| Formula | Symmetry | Case | Theory | Remark | Result | measured |
|---|---|---|---|---|---|---|
| Al2AsP | R3m | - | r2SCAN | doubtful: it includes the strain energy of another functional's geometry | E − E(P3m1 order, 17% unlike pairs) 0.052 meV per atom | - |
| Li2NbAsO6 | R3 | - | PBEsol | - | volume 10.3 Å3/atom | - |
| hafnium ruthenium vanadium nitride HfRuVN3 | I4mm | - | PET-OMat-S (machine-learned potential) | - | lowest ω_opt(Γ) (< 0 if imaginary) -63.23 1/cm | - |
| cesium sodium gallium chloride Cs2NaGaCl6 | P4/mmm | - | PET-OMat-S (machine-learned potential) | - | volume 30.0 Å3/atom | - |
| indium gallium aluminum nitride InGaAl2N4 | I-4 | pressurized to 10 GPa | PBEsol | - | change in cell volume -4.894 % | - |
| Mo3WS5Se3 | P3m1 | - | PBE+D3(BJ) | - | volume 18.2 Å3/atom | - |
| magnesium chromium germanide MgCr6Ge6 | P6/mmm | - | PBE | - | lattice constant a 5.067 Å; unit-cell edge length c 8.259 Å | - |
| ZrSiO4 | F-43m | - | PET-MAD-S 1.6 (machine-learned potential) | - | volume 23.2 Å3/atom | ZrSiO4 (I41/amd): volume 10.99 Å³/atom (diffraction) |
| InAlAsSb | P3m1 | - | LDA | - | lattice constant a 4.261 Å; unit-cell edge length c 7.083 Å; D_calc 5.045 g/cm^3; average distance from each atom to its closest neighbor 2.591 Å; min. As–1NN distance 2.550 Å; first-shell As bond distance (max.) 2.616 Å | - |
| Ti2HfCN2 | P3m1 | - | PET-OMAD-S (machine-learned potential) | - | volume 10.2 Å3/atom | - |
| ZrTaCN | P3m1 | -1% biaxial strain in the (0001) plane | r2SCAN+rVV10 | - | density of states within about 0.2 eV of the Fermi energy 0.209 states/eV per atom; ⟨v_F⟩ 5.447 10⁵ m/s | - |
| magnesium zinc oxide MgZnO2 | P3m1 | (0001)-plane biaxial strain: +0.5% | PW91 | - | CBM effective mass 0.26 m₀ | - |
| KScTi2O6 | I-42m | - | PBEsol | - | lowest ω_opt(Γ) (< 0 if imaginary) -219.7 1/cm; ε_∞ (isotropic average) 6.783; n_avg (long-wavelength limit, mean over directions) 2.604; optical anisotropy Δn (n_e − n_o) 0.099 | - |
| Mo2W2S7Se | P3m1 | - | MACE-MPA-0+D3(BJ) (machine-learned potential) | - | Voigt–Reuss–Hill shear modulus 40.99 GPa; E_VRH 102.8 GPa; elastic constant C11 266.3 GPa; elastic constant C12 60.66 GPa; elastic constant C13 16.59 GPa; elastic constant C33 64.22 GPa | - |
| pyrochlore Pb2Ta2O7 | Fd-3m | at 6 GPa | MACE-MPA-0 (machine-learned potential) | - | volume 13.9 Å3/atom | - |
| scandium aluminum oxide ScAl3O6 | Pm | - | MACE-MPA-0 (machine-learned potential) | - | volume 10.7 Å3/atom | - |
| sodium tantalum niobium oxide Na2TaNbO6 | R3 | - | SevenNet-0 (machine-learned potential) | - | formation energy -2.57 eV atom⁻¹ | - |
| Zn2HfSnO6 | R3 | -0.5% uniaxial strain along [11-20] | PBEsol | - | mean transverse normal strain 0.177 % | - |
| Al4PAsSb2 | Cm | (100)-plane biaxial strain: -1% | PBEsol | - | theoretical energy gap 0.42 eV | - |
| scandium aluminum oxide Sc3AlO6 | R32 | - | SevenNet-l3i5 (machine-learned potential) | without LO-TO splitting | highest optical phonon frequency at Γ 680 1/cm | - |
| hexagonal close-packed Zr | - | - | PBEsol | - | density of states within about 0.2 eV of the Fermi energy 1.022 states/eV per atom; ⟨v_F⟩ 3.340 10⁵ m/s | - |
| iridium platinum silicide IrPtSi2 | P2_1/m | (100)-plane biaxial strain: -1.5% | PBEsol | - | volume 14.2 Å3/atom | - |
| hafnium zirconium titanium oxide HfZr2TiO8 | Pm | under uniaxial strain of -1% in the [001] direction | LDA | - | CBM effective mass 1.01 m₀ | - |
| cubic CrN | - | - | AM05 | not the ground state | density of states within about 0.2 eV of the Fermi energy 0.847 states/eV per atom; ⟨v_F⟩ 3.379 10⁵ m/s; spin polarisation near the Fermi level 24.07 %; maximum local spin moment 1.322 Bohr magnetons | ordered moment 2.4 μB (for Cr, in the orthorhombic phase below the Néel point, by neutron diffraction) |
| cesium lead tin chloride Cs2PbSnCl6 | P4/mmm | - | PET-OMat-S (machine-learned potential) | - | formation energy -1.66 eV atom⁻¹ | - |
| Mn2NiCuSb2 | R3m | +1.6% uniaxial strain along [0001] | r2SCAN | - | net spin moment 1.50 μB/atom | - |
| orthorhombic LaTiO3 | Pnma | +1.5% biaxial strain in the (001) plane | WC | doubtful: the average over energy may be far from the value at the Fermi level itself, and can even change the other way | density of states within about 0.4 eV of the Fermi energy 0.432 states/eV per atom | - |
| AuAlPI | R3m | - | r2SCAN | - | density of states within about 0.2 eV of the Fermi energy 0.280 states/eV per atom; ⟨v_F⟩ 4.946 10⁵ m/s | - |
| NbTaAgLiO6 | R3 | lattice fixed to that of NaLiTaNbO6 | HSE06@PBE | - | theoretical minimum direct band gap 4.085 eV | - |
| Si2GeO6 | C2 | (001)-plane biaxial strain: +2.4% | PBEsol | - | theoretical energy gap 4.43 eV | - |
| cobalt nickel silicide CoNi3Si4 | Pmc2_1 | - | PBEsol | - | density of states within about 0.4 eV of the Fermi energy 0.301 states/eV per atom | - |
| ZnSiO3 | Imm2 | relaxed from the Imm2 structure | MACE-MPA-0 (machine-learned potential) | - | lowest ω_opt(Γ) (< 0 if imaginary) 100.9 1/cm | - |